DFT results

SmTlSe2 [R-3m]
functional: HSE06
remark: 4f levels left out
calculated band gap: 1.67 eV

Co2SrO4 [P21/m]
functional: r2SCAN+U
calculated minimum direct band gap: 2.84 eV

Li2PO2N [Cmc21], temperature: 300
functional: Boltzmann equation in PET-MAD (on a structure that the potential relaxed and DFT didn't)
MFP below which phonons contribute 50% of κ_lat at room temperature (ML potential, BTE): 52.9 nm

TiCaN2 [I-42d], wavelength: 1064
functional: crystal optics for second-harmonic generation (r2SCAN's bands, shifted to HSE06's gap)
refractive-index anisotropy at 1064 nm: 0.048
shortest phase-matched second-harmonic wavelength: 925 nm

SnCdTl2Se4 [I-42m]
functional: r2SCAN+rVV10
crystal density: 7.12 g/cm³
energy above the lowest-energy combination of other phases: -20 meV/atom
E_coh per atom: 3.10 eV/atom
lab value: density 7.144 g/cm³ (α, tetragonal, calculated from X-ray lattice parameters)

GeAsTe3 [R-3]
functional: r2SCAN+rVV10
enthalpy of formation: -0.02 eV/atom

calcium silicon nitride [Pca21]
functional: r2SCAN+rVV10
volume: 12.0 Å³ per atom
lab value: CaSiN2 (Pbca): volume 12.11 Å³/atom (150 K, diffraction)

WOBr3 [C2/m]
functional: HSE06
calculated minimum direct band gap: 1.15 eV

La3Ge2IBr2 [C2/m]
functional: r2SCAN+rVV10
volume: 30.9 Å³ per atom

Li4WO5 [I4]
functional: r2SCAN
calculated minimum direct band gap: 3.81 eV
lab value: Li4WO5 (P-1): optical gap 4.12 eV (powder, absorption onset in UV-Vis diffuse reflectance)

mercury selenogallate [C2/m]
functional: HSE06+D3
calculated minimum direct band gap: 0.95 eV
crystal density: 6.40 g/cm³
energy above the lowest-energy combination of other phases: 94 meV/atom
lab value: HgGa2Se4 (defect chalcopyrite, I-4): density 6.18 g/cm³; HgGa2Se4 (thiogallate, I-4): smallest direct gap 1.95 eV (300 K, optical)

Ti4La4SrO15 [P321]
functional: DD-RSH-CAM with spin-orbit coupling
calculated band gap: 5.20 eV
lab value: Ti4La4SrO15 (P-3c1): band gap 3.82 eV (powder, diffuse reflectance onset)